Calculated properties

Formula	Space group	Theory	Result	experimental value
cubic MgNi2Sn	No. 225	GGA-PBE	volume 14.8 Å³/atom	volume 14.17 Å³/atom (diffraction)
hexagonal YPtAs	No. 186	GGA-PBE	density 9.68 g/cm³; energy above competing phases 14 meV/atom; cohesive energy 5.45 eV/atom; states at Fermi level 0.25 per eV per atom	-
tetragonal Tl4SBr2	No. 99	r2SCAN+rVV10	energy of formation -0.61 eV/atom	-
tetragonal double perovskite Sr2GaSbO6	-	G₀W₀@r2SCAN (with r2SCAN's spin-orbit coupling added)	calculated least direct gap by G0W0 with spin-orbit coupling 3.88 eV; calculated excess of the least direct gap over the band gap by G0W0 with spin-orbit coupling 0.00 eV	-